Benchmark for Na2SrSn4 (C2/c)

Volume: calculated: r²SCAN 30.29 Å³/atom; PBE 30.87 Å³/atom | lab: 30.15 Å³/atom (293 K, diffraction)